Simulation summary

Within r2SCANh, Cr5B3 in I4/mcm is found to have a formation energy per atom of -0.03 eV/atom. Experiment gives Cr5B3 (I4/mcm) a formation enthalpy of -248.9 kJ/mol (tetragonal, 298 K).
tetragonal La<sub>3</sub>Si<sub>2</sub> in P4/mbm was studied in B3LYP, where its net magnetic moment μ equals 0.00 Bohr magnetons per atom.
Within GGA-PBEsol, grossite CaAl<sub>4</sub>O<sub>7</sub> is found to have a formation energy per atom of -3.09 eV/atom. In experiments on CaAl4O7 (C2/c), the formation enthalpy is -4007 kJ/mol, or -3.461 eV/atom (298 K, alkali borate solution calorimetry at 1063 K).
CdCl2 in R-3m was studied in r²SCAN, where its ω<sub>max</sub>(Γ) with LO-TO splitting equals 234 cm-1.
CaB3O3(OH)5·4H2O in P21/c was studied in GGA-PBEsol, where its shear modulus of a randomly oriented polycrystal equals 20.9 GPa, its tensile modulus (isotropic) equals 52.5 GPa, its orientation-averaged Poisson's ratio equals 0.258, its elastic stiffness constant C<sub>11</sub> equals 73.6 GPa, its elastic stiffness constant C<sub>12</sub> equals 20.0 GPa and its elastic stiffness constant C<sub>13</sub> equals 21.6 GPa.
Within r2SCAN-L, hexagonal Th<sub>7</sub>Rh<sub>3</sub> in P6<sub>3</sub>mc is found to have a volume per atom of 27.7 Å3/atom. Measurements on it find a volume of 27.40 Å³/atom (diffraction).
2D layered perovskite Cs<sub>3</sub>Sb<sub>2</sub>I<sub>9</sub> was studied in r²SCAN, where its cell length a equals 8.543 Å and its lattice parameter c equals 10.516 Å. In experiments on Cs3Sb2I9 (P-3m1), a = 8.42, c = 10.386 Å.
MgAl<sub>2</sub>O<sub>4</sub> spinel in Fd-3m was studied in RPBE (remark: the highest polar mode's), where its long-wavelength transverse optical (TO) phonon frequency equals 629 cm-1.
higher manganese silicide Mn<sub>15</sub>Si<sub>26</sub> was studied in r2SCAN+rVV10, where its volume per atom equals 11.6 Å3/atom. Experimentally, it has a volume of 12.18 Å³/atom (diffraction).
Pb2(VO)3(SeO3)5 in Pnma was studied in B3LYP, where its calculated band-gap energy equals 4.07 eV. Experimentally, Pb2(VO)3(SeO3)5 (orthorhombic) has a band gap of 3.14 eV.
Within SCAN, cubic VO is found to have a spin moment per V atom of 2.07 μB.
Within rev-vdW-DF2, orthorhombic CsDyCdSe<sub>3</sub> in Cmcm (remark: 4f levels left out) is found to have a calculated smallest direct gap of 2.00 eV. In the lab, CsDyCdSe3 (Cmcm) shows a band gap of 2.57 eV (single crystal, (010) face).
ordered scheelite-type Bi<sub>3</sub>FeMo<sub>2</sub>O<sub>12</sub> was studied in PBE+D3 (remark: D3 may have made this false), where its optical dielectric constant equals 6.34.
K2CrO4 in Pnma was studied in LAK (remark: without LO-TO splitting), where its top zone-centre optical mode equals 971 cm-1.
tetragonal LuAg<sub>2</sub> in I4/mmm was studied in revPBE, where its volume per atom equals 21.3 Å3/atom.
Within LDA, beta-FeSO<sub>4</sub> (remark: in its own antiferromagnetic order) is found to have a net magnetic moment μ of 0.00 Bohr magnetons per atom.
Within r2SCAN+D3, hexagonal Fe<sub>2</sub>Mo<sub>3</sub>O<sub>8</sub> in P6<sub>3</sub>mc (remark: D3 may have made this false) is found to have a volume per atom of 10.9 Å3/atom. In experiments on it, the volume is 11.16 Å³/atom (diffraction).
Within r2SCAN0, orthorhombic LaPt in Cmcm is found to have a cell length a of 3.980 Å, a unit-cell edge length b of 11.113 Å and a lattice parameter c of 4.583 Å. Experiment gives it a = 3.974, b = 11.037, c = 4.558 Å (on the paper's own axes).
Within vdW-DF-cx, CsCl-type LaAg is found to have an elastic stiffness constant C<sub>33</sub> of 69.3 GPa, an elastic stiffness constant C<sub>44</sub> of 24.8 GPa and an elastic stiffness constant C<sub>66</sub> of 24.8 GPa. Experiment gives LaAg (Pm-3m) a C44 of 20.9 GPa (270 K, elastic constant measurement).
Within SCAN, zircon TbVO<sub>4</sub> is found to have a volume per atom of 13.3 Å3/atom. In the lab, it shows a volume of 13.44 Å³/atom (diffraction).
ZnMoO4 in P-1 was studied in GGA-PBE (remark: of the electrons alone, at long wavelengths), where its RI equals 1.90 and its birefringence Δn equals 0.0888.
Within revPBE, tetragonal HfAg in P4/nmm is found to have a volume per atom of 20.1 Å3/atom.
Within GGA-PBEsol, δ-TiH2 in Fm-3m is found to have a formation energy per atom of -0.59 eV/atom. When it is measured, the formation enthalpy is -144 kJ/mol (cubic, 298 K).
rock-salt MgS in Fm-3m was studied in LDA, where its ω<sub>max</sub>(Γ) with LO-TO splitting equals 404 cm-1 and its ω<sub>LO</sub>(Γ) equals 404 cm-1. As measured, it has a zone-centre LO phonon of 430 cm⁻¹ (NaCl type).